LaMn2Si2 [I4/mmm], +3% uniaxial strain along [110] by GGA-PBE -> cell volume per atom 17.3 Å^3/atom [expt.: unstrained LaMn2Si2 (I4/mmm): volume 18.03 Å³/atom (diffraction)]
Ga7P6As [Imm2], -1% uniaxial strain along [100] by GFN1-xTB (tight binding) -> cell volume per atom 22.6 Å^3/atom
ZnSnPSb [I212121] by GGA-PBEsol -> cell volume per atom 26.3 Å^3/atom
BiAlPAs [P3m1] by MACE-MPA-0 (machine-learned potential) -> cell volume per atom 26.9 Å^3/atom
Ge7Si9 [Pm], +1.2% biaxial strain in the (010) plane by GGA-PBEsol -> cell volume per atom 21.7 Å^3/atom
CoFe [Imma], started as C2/m by MEAM (force field) -> cell volume per atom 11.6 Å^3/atom [expt.: CoFe (Pm-3m): volume 11.66 Å³/atom (diffraction)]
BaSrTi2O6 (BST50) [I4mm], +2.4% biaxial strain in the (001) plane by GGA-PBEsol -> cell volume per atom 12.6 Å^3/atom
MgNiFe4O8 [R3m] by r²SCAN -> cell volume per atom 10.7 Å^3/atom